Task: estimate the DFT (LDA) result for InSc3N4(0 0 1) surface (Pmmn) (12.7 Å film).
Answer: ionization potential 4.56 eV

Task: estimate the mBEEF result for NbSe4(1 0 0) surface (P4/mcc) (17.6 Å film).
Answer: calculated band gap 0.00 eV

Task: estimate the DFT-r2SCAN result for AlAg2Pd2 (I4/mmm).
Answer: density of states within about 0.4 eV of the Fermi level 0.263 states/eV per atom

Q: What does MS-PBEl give for a neutral gold-on-ruthenium antisite defect (Au_Ru) in AuRu2Sc3 (P4/mmm) (24-atom cell)?
A: The density of states within about 0.4 eV of the Fermi level is 0.439 states/eV per atom.

Q: What does DFT-PBEsol give for Al3Co2Ti3(10-10) surface (P-62m) (5.8 Å film)?
A: The calculated band gap is 0.00 eV.

Task: estimate the r²SCAN+rVV10 result for Zr2N2Se(10-11) surface (P6_3/mmc) (12.2 Å film).
Answer: electron affinity 4.40 eV

Q: What does PET-OMAD-S (machine-learned potential) give for a neutral titanium vacancy defect (Vac_Ti) (site 1 of 3) in Nb2Ta2Ti3N7 (Cm) (42-atom cell, from the pure elements)?
A: The formation energy is 4.10 eV.

Task: estimate the DFT-r2SCAN result for bromine substituting for oxygen (Br_O) in alpha-stannous oxide (P4/nmm) (1 in 16) (remark: doubtful: it includes the strain energy of another functional's geometry).
Answer: substitution energy 4.13 eV

Q: What does EV93 give for a neutral rubidium vacancy defect (Vac_Rb) in PtRb2H4 (P4_2/mnm) (56-atom cell)?
A: The net spin moment of the cell is 1.001 μB and the largest spin moment on one atom is 0.155 μB.

Q: What does DFT-r2SCAN give for Zr substituting for Ti (13-fold site) in Ti6FeIn2 (P-62m) (1 in 18)?
A: The lattice constant a is 7.653 Å, the lattice constant c is 3.153 Å, the mean distance from the doped site to its 13 nearest neighbours is 3.054 Å and the change in volume per atom is 1.454 %.

Q: What does DFT-HSE06 give for MAX-phase GaV2C(10-10) surface (5.0 Å film)?
A: The work function is 4.54 eV.

Q: What does DFT-HSE06 give for a neutral lithium vacancy defect (Vac_Li) in Be2LiNaP2 (P-3m1) (54-atom cell)?
A: The calculated gap between filled and empty levels is 0.000 eV.

Task: estimate the DFT-r2SCAN result for Cd substituting for Al in TiFe2Al (P4/mmm) (12.5% Cd) (remark: doubtful: the cell isn't fully relaxed).
Answer: density of states within about 0.4 eV of the Fermi level 0.753 states/eV per atom, spin polarisation near the Fermi level -33.17 %, net spin moment of the cell 20.11 μB and largest spin moment on one atom 2.087 μB

Q: What does DFT (LDA) give for Ti4AuC2As (P-6m2)?
A: The density of states within about 0.4 eV of the Fermi level is 0.674 states/eV per atom.

Q: What does PET-MAD-S 1.6 (machine-learned potential) give for Ba2LaAu (P4mm)?
A: The volume is 41.2 Å³/atom.

Task: estimate the DFT-r2SCAN result for Hg2ZnO3 (Cmc21).
Answer: lattice constant a 10.63 Å, lattice constant b 6.261 Å, lattice constant c 5.544 Å, density 9.263 g/cm³, mean distance to the nearest neighbour 2.046 Å and shortest distance between two atoms 1.949 Å

Task: estimate the r²SCAN+rVV10 result for PbBa2(0 0 1) surface (Pnma) (21.2 Å film).
Answer: work function 2.85 eV

Task: estimate the SOGGA result for Sn4CuCo(11-20) surface (R-3m) (8.8 Å film) (remark: doubtful: it includes the strain energy of another functional's geometry).
Answer: surface energy 0.86 J/m2

Task: estimate the DFT-HSE06 result for NiMgO3 (Pnma).
Answer: calculated band gap 1.10 eV

Q: What does DFT-r2SCAN give for a neutral O interstitial in La2RhNi3Si4 (P-4m2) (30-atom cell)?
A: The density of states within about 0.4 eV of the Fermi level is 0.500 states/eV per atom.

Task: estimate the MACE-MPA-0 (machine-learned potential) result for Co2ZrAs2 (P4/nmm).
Answer: lowest optical phonon at the zone centre (negative if imaginary) 67.18 cm⁻¹

Task: estimate the EAM (force field) result for CuAg6 (Immm).
Answer: bulk modulus 111 GPa

Task: estimate the B1WC result for zinc substituting for zirconium (Zn_Zr) in cubic BZO (Pm-3m) (1 in 8) (remark: doubtful: the moment doesn't fit the electron count, so bands are partly filled on this k-mesh).
Answer: calculated widest gap near the Fermi level 3.773 eV, calculated gap between filled and empty levels 0.000 eV, net spin moment of the cell 0.750 μB and largest spin moment on one atom 0.065 μB
As measured, undoped BaZrO3 (cubic perovskite, Pm-3m) has a band gap of 4.74 eV (UV-visible transmittance).

Q: What does LAK give for a neutral tin vacancy defect (Vac_Sn) in Sr6SiSn2 (P31m) (27-atom cell)?
A: The net spin moment of the cell is 2 μB and the largest spin moment on one atom is 0.059 μB.

Task: estimate the DFT-r2SCAN result for copper substituting for platinum (Cu_Pt) (site 2 of 3) in tetragonal AlPt3 (P4/mbm) (1 in 24).
Answer: density of states within about 0.4 eV of the Fermi level 0.466 states/eV per atom

Task: estimate the DFT-HSE06 result for ZnCsI3 (C2/m).
Answer: shortest distance between two atoms 2.583 Å

Task: estimate the DFT (LDA) result for CuKTe(11-20) surface (P6_3/mmc) (6.6 Å film).
Answer: ionization potential 4.30 eV

Task: estimate the SCAN+rVV10 result for Sc4N2Se3 (C2/m) (remark: doubtful).
Answer: hole mass (harmonic mean over directions) 0.691 m_e

Task: estimate the DFT-HSE06 result for Cs3BP2(1 1 0) surface (C2/c) (13.2 Å film).
Answer: ionization potential 2.75 eV

Task: estimate the DFT-PBEsol result for a neutral oxygen vacancy defect (Vac_O) (next to 2 Ta) in 1:2 ordered perovskite barium cobalt tantalate (30-atom cell).
Answer: density of states within about 0.4 eV of the Fermi level 0.251 states/eV per atom, spin polarisation near the Fermi level -82.44 %, net spin moment of the cell 4.378 μB and largest spin moment on one atom 2.298 μB

Task: estimate the DFT-r2SCAN result for a neutral selenium-on-silver antisite defect (Se_Ag) in SnAg2RaSe4 (I222) (32-atom cell).
Answer: calculated widest gap near the Fermi level 0.815 eV and calculated gap between filled and empty levels 0.000 eV

Q: What does DFT-r2SCAN give for Al4Co5Fe (P4/mmm)?
A: The lowest optical phonon at the zone centre (negative if imaginary) is 106.1 cm⁻¹.